We ran PBEsol on ThB6 (Pm-3m) (-1.6% biaxial strain in the (001) plane) and found that its volume is 9.5 Å³/atom. As measured, unstrained ThB6 (Pm-3m) has a volume of 9.94 Å³/atom (diffraction). When FeInO3 (R32) is calculated with MACE-MPA-0 (machine-learned potential) (remark: not the ground state), the elastic constant C44 is 63.83 GPa. We ran rev-vdW-DF2 on VSn2S5Se (P3m1) (-0.8% uniaxial strain along [1-100]) and found that its magnetic moment is 0.11 μB/atom. We ran PET-MAD-S 1.6 (machine-learned potential) on Nb₆BiSb (#200) and found that its shear modulus (Hill average) is 81.52 GPa, its Young's modulus (Hill average) is 206.7 GPa, its elastic constant C11 is 280.0 GPa, its elastic constant C12 is 82.26 GPa, its elastic constant C44 is 71.64 GPa and its Poisson's ratio (Hill average) is 0.268. When FePtPdNi (#47) (ε_[001] = -2%, uniaxial) is calculated with PBE, the lattice constant a is 3.713 Å, the lattice constant b is 3.873 Å, the lattice constant c is 3.788 Å, the density is 12.68 g/cm³, the mean distance to the nearest neighbour is 2.652 Å and the shortest distance from Pd to its first shell of neighbours is 2.652 Å. We ran LDA on VPBr (P-6m2) (remark: doubtful) and found that its density of states within about 0.2 eV of the Fermi level is 0.627 states/eV per atom. When ordered TiNiGe₀.₅Si₀.₅ (#11) ((010) biaxial strain, ε = -0.5%) is calculated with PET-OMat-S (machine-learned potential), the energy relative to the unstrained cell is 0.483 meV/atom and the mean in-plane stress, positive in tension is -1.095 GPa. We ran PBEsol on alpha-silicon nitride (-2.4% (0001) biaxial strain, out-of-plane dimension fixed) and found that its static dielectric constant is 8.2. Experimentally, unstrained Si3N4 (α, P31c) has a static permittivity of 7.68 (CVD, at 35 GHz, density 3.15 g/cm3).